| Formula | Symmetry | Case | Theory | Remark | Result | observed |
|---|---|---|---|---|---|---|
| In5AlP4As2 | P3m1 | +0.8% biaxial strain in the (0001) plane | DFT-PBEsol | without LO-TO splitting | highest phonon wavenumber at q = 0 (without LO–TO splitting) 418 cm⁻¹ | - |
| Mg2SrBa2As4 | C2/m, #12 | - | DFT-r2SCAN | - | atomic volume 28.6 Å^3/atom | - |
| LiAuP2 | C2/m | - | DFT-PBEsol | - | enthalpy of formation -0.32 eV/atom | - |
| Zn3HgMgS5 | R3m, #160 | - | DFT (LDA) | - | theoretical Eg^dir 0.848 eV | - |
| Mn2RhB2 | Cmmm | - | PBEsol+SOC | - | net magnetization 1.11 μ_B/atom | - |
| pyrite-type PbO2 | Pa-3 | +3% shear strain between [110] and [001] | DFT-r2SCAN | without LO-TO splitting | highest phonon wavenumber at q = 0 (without LO–TO splitting) 558 cm⁻¹ | unstrained PbO2 (P42/mnm): highest zone-centre phonon = 653 cm⁻¹ (Raman) |
| L12 Co3Ta | - | +1.6% equibiaxial strain in (111) | PET-MAD-S 1.6 (machine-learned potential) | without LO-TO splitting | highest phonon wavenumber at q = 0 (without LO–TO splitting) 259 cm⁻¹ | - |
| PdIrSc2 | Cmmm, #65 | - | DFT (LDA) | - | theoretical band gap 0.00 eV | - |